compound	space group	functional	mean atomic volume [A^3/atom]	expt.
trigonal Mg₂Mn₄S₅Se	P3m1, No. 156	DFT-PBE	23.2	-
spinel CuRh₂S₄	Fd3̄m, No. 227	PET-OMat-S (machine-learned potential)	17.1	volume = 16.76 Å³/atom (diffraction)